Computed values

crystal & space group & case & experiment & method & remark & result \\
\hline
Li₂YAlSeS₃ & Pm, no. 6 & keeping the Li₂YScSeS₃ lattice & - & G0W0+BSE & - & refractive index at 589 nm with excitons 2.629 \\
AuPbBi & P3m1, no. 156 & keeping the AuSnBi lattice & - & PBEsol & without LO-TO splitting & highest zone-center phonon frequency 125 cm-1 \\
Hf3Ru2Pd & P4/mmm & - & - & MACE-MPA-0 (machine-learned potential) & - & elastic constant C44 56.12 GPa; Poisson's ratio (Hill average) 0.348; longitudinal speed of sound in a polycrystal 4.177 km/s; transverse speed of sound in a polycrystal 2.017 km/s; elastic Debye temperature 259.8 K \\
TaNbPd₂ & P4/mmm, no. 123 & - & - & MS0 & - & volume 15.8 Å³/atom \\
BAl₂P₃ & Immm, no. 71 & - & - & HSE03 & without LO-TO splitting & highest zone-center phonon frequency 377 cm-1 \\
Ta3NbS8 & R-3m & - & - & HSE06+D3(BJ) & - & volume 18.5 Å³/atom \\
B₂AsN & P4̄m2, no. 115 & at 2 GPa & - & PET-OMat-S (machine-learned potential) & without LO-TO splitting & highest zone-center phonon frequency 812 cm-1 \\
dicalcium germanate & Ama2, no. 40 & - & - & LDA & doubtful: it includes the strain energy of another functional's geometry & formation energy -2.85 eV/atom \\
Ga₃AlN₃Sb & R3m, no. 160 & - & - & HSE06 & - & formation energy -0.45 eV/atom \\
HgGa₄Bi₄Se & R3m, no. 160 & - & - & PBEsol & doubtful: two programs disagree under PBEsol & lattice thermal conductivity along the c axis at 300 K 1.777 W/(m K) \\
Zr₂SnS₆ & C2/m, no. 12 & - & - & r²SCAN+rVV10 & - & density 3.939 g/cm³; mean distance to the nearest neighbour 2.538 Å; lattice constant a 13.40 Å; lattice constant b 3.661 Å; lattice constant c 8.765 Å; β of the conventional cell 104.6 ° \\
GaBrI₂ & C2/m, no. 12 & at 4.5 GPa & - & rVV10 & without LO-TO splitting & highest zone-center phonon frequency 281 cm-1 \\
LaZr₃N₄ & Pm3̄m, no. 221 & - & - & PET-OMAD-S (machine-learned potential) & - & longitudinal speed of sound in a polycrystal 6.728 km/s; transverse speed of sound in a polycrystal 3.671 km/s; elastic Debye temperature 514.5 K \\
Mg2SSe & I-42d & - & - & HSE06 & - & calculated band gap 3.99 eV \\
CsCl-type cobalt monosilicide & Pm3̄m, no. 221 & +4.5% [001]/[110] shear strain & unstrained CoSi (B20 cubic, P213): highest zone-centre phonon = 423.4 cm⁻¹ (single crystal, 40 K, inelastic neutron scattering) & PBEsol & without LO-TO splitting & highest zone-center phonon frequency 330 cm-1 \\
HfNi₂Si₃ & P4̄m2, no. 115 & - & - & vdW-DF3-opt2 & - & volume 14.8 Å³/atom \\
LaCu₂BiO₂Se₂ & P4mm, no. 99 & - & - & PBEsol & - & lowest optical phonon at the zone centre (negative if imaginary) 52.85 cm⁻¹ \\
Ta₂P₃ & P6̄m2, no. 187 & - & - & PET-MAD-S 1.6 (machine-learned potential) & without LO-TO splitting & highest zone-center phonon frequency 536 cm-1 \\
BaZrN₂ & I4̄2d, no. 122 & - & - & PBEsol & - & elastic constant C33 74.98 GPa; elastic constant C44 37.16 GPa; Poisson's ratio (Hill average) 0.353; longitudinal speed of sound in a polycrystal 4.661 km/s; transverse speed of sound in a polycrystal 2.220 km/s; elastic Debye temperature 279.3 K \\
Li₂ZnScInSe₄S & Cm, no. 8 & - & - & PET-OMat-S+D3(BJ) (machine-learned potential) & - & bulk modulus 41 GPa \\
Cu₂ZnBr₄ & P4̄2m, no. 111 & at 1.5 GPa & - & HSE06 & without LO-TO splitting & highest zone-center phonon frequency 213 cm-1 \\
Zr₂VN₃ & C2/m, no. 12 & - & - & PBEsol & - & volume 10.9 Å³/atom \\
SnHgSeTe & Pmc2₁, no. 26 & - & - & SCAN+rVV10 & - & density of states within about 0.2 eV of the Fermi level 0.270 states/eV per atom \\
Ti₆TaMoGe₄ & C2/m, no. 12 & - & - & r²SCAN+SOC & - & calculated band gap 0.00 eV \\
GaIn3BAs5 & Cm & - & - & HSE06 & - & mean electron effective mass 0.05 m_e \\
strontium monotelluride & P6₃/mmc, no. 194 & - & SrTe (Fm-3m): smallest direct gap = 3.6 eV (optical spectroscopy) & revPBE0 & - & calculated smallest direct gap 3.660 eV \\
Li2TaNbO6 & Imm2 & - & - & MACE-MPA-0 (machine-learned potential) & without LO-TO splitting & highest zone-center phonon frequency 910 cm-1 \\
Ba₂MnO₃ & Immm, no. 71 & - & - & r²SCAN+rVV10 & - & density of states within about 0.2 eV of the Fermi level 0.123 states/eV per atom; spin polarisation near the Fermi level 9.49 %; largest spin moment on one atom 3.145 μB \\
AuPd & Pmmn & on the lattice of AuCu & - & HSE12s & doubtful: it relaxed to a cell whose proportions differ from the given one's by over 8% & density of states within about 0.2 eV of the Fermi level 0.349 states/eV per atom; mean Fermi velocity 7.095 10⁵ m/s \\
ZrIrBi & F4̄3m, no. 216 & - & - & TASK & - & calculated band gap 0.64 eV \\
KAgZn₃S₄ & Cm, no. 8 & - & - & r²SCAN & - & mean electron effective mass 0.23 m_e \\
Ca₃S₂BrCl & Cm, no. 8 & - & - & HSE06 & without LO-TO splitting & highest zone-center phonon frequency 282 cm-1 \\